First-principles data

| Formula | Symmetry | Functional | Remark | Largest atomic moment [μB] | Magnetisation [T] | Size of the spin polarisation at Fermi level [%] | Lead of parallel spins over the best other order [meV per magnetic atom] | experimental value |
|---|---|---|---|---|---|---|---|---|
| GdPdCd | P-62m, No. 189 | r²SCAN | the magnetic order is undecided | 7.16 | 1.33 | 18 | 2 | net moment 2.43 μB/atom (give or take 0.1, in a field of 5 T, at 4.2 K, by magnetisation measurements) |